Computed values

formula, space group, method, calculated band gap [eV], measured
tetragonal BaPd2P4, I4/mmm, LDA, 0.00, -
rhombohedral InTe, R3m, HSE06+D3(BJ), 0.83, "InTe (tetragonal TlSe-type, I4/mcm): band gap = 0.4 eV (77 K, scanning tunnelling spectroscopy)"
cubic LiHfPtAl, F-43m, HSE, 1.85, -
trigonal Al2GaP3, P3m1, HSE, 2.25, -